Q: What does B3LYP give for Ba1 O11 V6 (space group P6₃/mmc, hexagonal)?
A: The magnetic moment is 0.56 μB per atom.

Q: What does optB88-vdW give for hexagonal chromium disilicide?
A: The lattice parameter a is 4.427 Å and the unit-cell parameter c is 6.371 Å.
Experiment gives CrSi2 (P6222) a = 4.422 Å.

Q: What does vdW-DF-cx give for EuTiO3 (space group Pm-3m)?
A: The bulk elastic modulus is 190 GPa.
When EuTiO3 (Pm-3m) is measured, the bulk modulus is 180.9 GPa (cubic perovskite, powder, 300 K, high-pressure x-ray diffraction).

Task: estimate the r2SCAN+D3 result for LiAlSi2O6 (space group C2/c).
Answer: mean atomic volume 9.6 Å3/atom
As measured, it has a volume of 9.76 Å³/atom (298 K, diffraction).

Task: estimate the r2SCANh result for Ga1 Gd4 S9 Sb1 (space group Aea2, orthorhombic) (using the r²SCAN-relaxed structure).
Answer: calculated band-gap energy 3.13 eV
Experiment gives Ga1 Gd4 S9 Sb1 (Aea2) a band gap of 2.41 eV (orthorhombic).

Q: What does vdW-DF-cx give for K2CrO4 (space group Pnma)?
A: The lattice parameter a is 7.657 Å, the lattice parameter b is 5.875 Å and the unit-cell parameter c is 10.377 Å.
When it is measured, a = 5.92 Å (oP28, on the paper's own axes).

Task: estimate the r2SCAN0 result for dipotassium magnesium dicarbonate (space group R3̄m, rhombohedral).
Answer: bulk elastic modulus 66 GPa
Experimentally, it has a bulk modulus of 57 GPa (single crystal, synchrotron single-crystal XRD in a diamond-anvil cell).

Task: estimate the BEEF-vdW result for orthorhombic terbium manganite (remark: 4f moments left out).
Answer: spin magnetic moment of Mn 3.12 Bohr magnetons
When it is measured, the ordered moment is 3.95 μB (for Mn, the largest moment in an elliptical cycloid, at 12 K, by neutron diffraction, on a powder).

Q: What does r2SCAN give for Bi4O3(BO3)2 (space group P21/c) (on the r2SCAN+D4 structure)?
A: The electronic part of the relative permittivity (εel) is 5.04.

Q: What does RPBE give for Ag (space group Fm-3m)?
A: The aggregate shear modulus is 23.5 GPa, the aggregate Young's modulus is 63.9 GPa, the isotropic Poisson's ratio is 0.357, the elastic stiffness coefficient c11 is 91.6 GPa, the elastic stiffness coefficient c12 is 65.8 GPa and the elastic stiffness coefficient c13 is 65.8 GPa.
As measured, it has a shear modulus of 28 GPa (single crystal), a Young's modulus of 79 GPa (fcc), a Poisson's ratio of 0.37 (fcc, 298 K), a C11 of 122.2 GPa and a C12 of 93 GPa (single crystal, 300 K).

Task: estimate the PBE result for sodium lutetium sulfide (space group R3̄m, rhombohedral).
Answer: ΔEf -1.82 eV atom⁻¹

Task: estimate the AM05 result for Al1 Be1 H1 O5 Si1 (space group P2₁/c, monoclinic).
Answer: aggregate shear modulus 92.2 GPa, aggregate Young's modulus 228 GPa, isotropic Poisson's ratio 0.239, elastic stiffness coefficient c11 268 GPa, elastic stiffness coefficient c12 81.2 GPa and elastic stiffness coefficient c13 96.8 GPa

Task: estimate the HSE06+D3 result for cubic perovskite BZO.
Answer: aggregate shear modulus 108 GPa, aggregate Young's modulus 267 GPa, isotropic Poisson's ratio 0.243, elastic stiffness coefficient c11 346 GPa, elastic stiffness coefficient c12 87.7 GPa and elastic stiffness coefficient c13 87.7 GPa
In experiments on it, the shear modulus is 103 GPa, the Young's modulus is 240.5 GPa (polycrystal, 96% dense, 298 K) and the Poisson's ratio is 0.237 (polycrystal, 96% dense, 298 K).

Q: What does LAK give for silver(I) chromate (space group Pnma, orthorhombic)?
A: The ΔEf is -1.30 eV atom⁻¹.
Measurements on it find a formation enthalpy of -731.74 kJ/mol (298 K).

Task: estimate the HSE06, corrected for spin-orbit coupling result for BeTe (space group F-43m).
Answer: ΔEf -0.49 eV atom⁻¹

Task: estimate the LAK result for rhombohedral chromium(III) bromide.
Answer: ΔEf -1.09 eV atom⁻¹
When it is measured, the formation enthalpy is -432.6 kJ/mol (298.15 K).

Q: What does HSEsol give for sodium trihydrogen selenite (space group P2₁/c, monoclinic)?
A: The calculated Eg^dir is 6.10 eV.
As measured, it has an optical gap of 4.95 eV (α, single crystal, 293 K, optical absorption edge).

Q: What does r2SCAN give for B2 thallous chloride?
A: The mean atomic volume is 28.3 Å3/atom.
In experiments on TlCl (Pm-3m), the volume is 29.68 Å³/atom (diffraction).

Task: estimate the rev-vdW-DF2 result for α-aluminium oxide (space group R3̄c, rhombohedral).
Answer: calculated band-gap energy 6.07 eV
As measured, Al2O3 (R-3c) has a band gap of 9.0 eV (sapphire).

Task: estimate the r2SCAN+rVV10 result for RbC8 (space group Fddd).
Answer: mean atomic volume 13.2 Å3/atom

Q: What does HSEsol give for half-Heusler MnNiSb (space group F-43m)?
A: The lattice parameter a is 5.864 Å.
Experimentally, it has a = 5.909 Å (C1_b half-Heusler, 298 K).

Task: estimate the vdW-DF2 result for zincblende gallium(III) arsenide.
Answer: TO(Γ) frequency 226 cm⁻¹
Measurements on GaAs (F-43m) find a zone-centre TO phonon of 273 cm⁻¹ (zinc blende, infrared lattice spectra).

Task: estimate the r2SCAN+D3 result for PrScO3 (space group Pnma).
Answer: ΔEf -3.82 eV atom⁻¹

Q: What does PBE0 give for calciotantite (CaTa₄O₁₁) (using the r²SCAN-relaxed structure)?
A: The calculated band-gap energy is 5.90 eV.
Experiment gives CaTa4O11 (P6322) a band gap of 4.5 eV (optical transmission).

Task: estimate the HSE06 result for 1T-platinum(IV) sulfide (remark: it relaxed far from the starting structure).
Answer: calculated Eg^dir 2.50 eV

Q: What does DD-RSH-CAM with spin-orbit coupling give for rhombohedral bismuth iodide (lattice parameters and atomic positions from r2SCAN+rVV10)?
A: The calculated Eg^dir is 2.36 eV.
Experiment gives it a smallest direct gap of 1.96 eV (single crystal, spectroscopic ellipsometry).

Q: What does G0W0 from r2SCAN give for Nd10OSe14 (space group I41/acd) (on the r2SCAN+rVV10 structure) (remark: 4f levels left out)?
A: The calculated band-gap energy is 2.62 eV.

Task: estimate the vdW-DF3-opt2 result for alpha-KYbW.
Answer: lattice parameter a 10.648 Å, lattice parameter b 10.308 Å, unit-cell parameter c 7.490 Å and β 130.69 degrees

Task: estimate the r2SCANh result for δ-AuSn.
Answer: mean atomic volume 22.9 Å3/atom
As measured, it has a volume of 22.35 Å³/atom (diffraction).

Task: estimate the HSEsol result for potassium fluoride (space group Fm3̄m, cubic).
Answer: bulk elastic modulus 35 GPa
As measured, it has a bulk modulus of 29.3 GPa (NaCl type, mean cation polyhedral modulus, equals crystal's by symmetry).

Q: What does PBE+U give for Sm2Mn3Sb4S12 (space group C2/m) (remark: 4f levels left out)?
A: The calculated Eg^dir is 1.36 eV.
Experiment gives it an optical gap of 1.5 eV.

Task: estimate the revTPSS result for wurtzite cadmium(II) selenide.
Answer: aggregate shear modulus 13.5 GPa, aggregate Young's modulus 36.9 GPa, isotropic Poisson's ratio 0.371, elastic stiffness coefficient c11 66.7 GPa, elastic stiffness coefficient c12 40.9 GPa and elastic stiffness coefficient c13 34.9 GPa
When CdSe (P63mc) is measured, the shear modulus is 15.3 GPa, the Young's modulus is 50 GPa, the Poisson's ratio is 0.37, the C11 is 74.6 GPa (hexagonal, 298 K, ultrasound), the C12 is 46.09 GPa (wurtzite, single crystal, 298 K, adiabatic) and the C13 is 39.3 GPa (at room temperature, on a single crystal).